hybrid DFT (HSE06) run on Ba₂Ge₃Si in Imm2, No. 44 finished: computed band gap = 0.00 eV
hybrid DFT (HSE06) run on SrB₄O₇ in P2₁2₁2, No. 18 finished: computed band gap = 9.23 eV; vs measured: SrB4O7 (orthorhombic Pmn21): optical gap = 10.33 eV (optical absorption edge)
DFT (r2SCAN) run on Ac3GeSe2 in Immm finished: computed band gap = 0.00 eV
hybrid DFT (HSE06) run on lithium lanthanum vanadium oxide (LiLa₂VO₆) in R3̄, No. 148 finished: computed band gap = 3.25 eV
hybrid DFT (HSE06) run on MgBeAl2Si2N6 in Cm finished: computed band gap = 5.95 eV
hybrid DFT (HSE06) run on BaSn2As2 in R-3m finished: computed band gap = 0.00 eV
DFT (r2SCAN) run on Sc-Hf-Ru compound ScHfRu₂ in Fm3̄m, No. 225 finished: computed band gap = 0.00 eV
DD-r²SCANH with spin-orbit coupling run on chalcopyrite CuGaTe₂ finished: computed band gap = 1.08 eV; vs measured: band gap = 1.2 eV
HSEsol run on CuZn23Mo7TcN32 in Cm finished: computed band gap = 1.95 eV
hybrid DFT (HSE06) run on potassium indium oxide (KInO₂) in P6₃/mmc, No. 194 finished: computed band gap = 3.72 eV
G0W0 with spin-orbit coupling run on MgIn₂SiAs₄ in I4̄2m, No. 121 finished: computed band gap = 1.46 eV
DFT (r2SCAN) run on Nb₄InB₆S₂ in P6̄m2, No. 187 finished: computed band gap = 0.00 eV